DFT results

- cubic TiMo$_{3}$ (Fm-3m, #225), (111) plane strained biaxially by +2%: EAM (force field) energy relative to the unstrained cell 14.74 meV/atom, mean in-plane stress, positive in tension 7.211 GPa
- hexagonal Mn$_{2}$Ir$_{3}$Ge (P6$_{3}$/mmc, #194): DFT-r2SCAN (remark: not the ground state) density of states within about 0.4 eV of the Fermi level 0.631 states/eV per atom, spin polarisation near the Fermi level 3.71 %, shear modulus (Hill average) 63.21 GPa, Young's modulus (Hill average) 171.8 GPa, elastic constant C11 326.5 GPa, elastic constant C12 153.0 GPa
- cubic LaAlO3 (Pm-3m): DFT (LDA) calculated smallest direct gap 3.543 eV; vs experiment: LaAlO3 (R-3c): band gap 5.6 eV (single crystal, optical measurement)
- Cu3BiTe4 (P-43m): SOGGA formation energy 0.02 eV/atom
- PbNiC2O6 (R-3m): LDA+U largest spin moment on one atom 1.806 μB
- Sc2S2Se (Immm), +4.5% shear strain between [001] and [100]: DFT-PBEsol hole mass (harmonic mean over directions) 0.319 m_e, energy relative to the unstrained cell 6.398 meV/atom, shear stress 2.068 GPa
- hexagonal zirconium(IV) telluride (P6$_{3}$mc, #186), uniaxial strain ∥ [11-20]: +2.4%: r²SCAN+rVV10 density of states within about 0.2 eV of the Fermi level 0.234 states/eV per atom
- MgCd4S4Te (I-4m2): DFT-HSE06 calculated band gap 1.54 eV
- tetragonal FeCu$_{8}$ (I4/mmm, #139): DFT-r2SCAN (remark: doubtful: it includes the strain energy of another functional's geometry) formation energy 0.09 eV/atom
- Ni2Cu4Al (R3m), -2.4% biaxial strain in the (0001) plane: DFT-HSE06 calculated band gap 0.00 eV
- tetragonal Sr$_{2}$PtAuGa$_{12}$ (I4/mmm, #139), under biaxial strain of +3% in the (100) plane, other dimensions fixed: DFT-PBEsol density of states within about 0.4 eV of the Fermi level 0.304 states/eV per atom, energy relative to the unstrained cell 16.45 meV/atom, mean in-plane stress, positive in tension 4.159 GPa
- hexagonal CaAgAs (P6$_{3}$mc, #186): DFT-PBEsol density 5.795 g/cm³, mean distance to the nearest neighbour 2.742 Å, lattice constant a 4.439 Å, lattice constant c 7.486 Å, mean distance from the Ag site to its 3 nearest neighbours 2.606 Å
- monoclinic Hf$_{2}$Co$_{3}$Ni$_{4}$ (C2/m, #12), (010) plane strained biaxially by -0.8%: DFT-r2SCAN volume 12.4 Å³/atom
- cubic Laves phase NbCo$_{2}$: DFT (LDA) (remark: doubtful: the average over energy may be far from the value at the Fermi level itself, and can even change the other way) density of states within about 0.2 eV of the Fermi level 1.505 states/eV per atom
- monoclinic ordered LaAl$_{0.75}$Ga$_{0.25}$ (C2/m, #12): DFT-r2SCAN volume 26.3 Å³/atom
- PdPt2NiGe2 (P3m1): DFT-r2SCAN calculated band gap 0.00 eV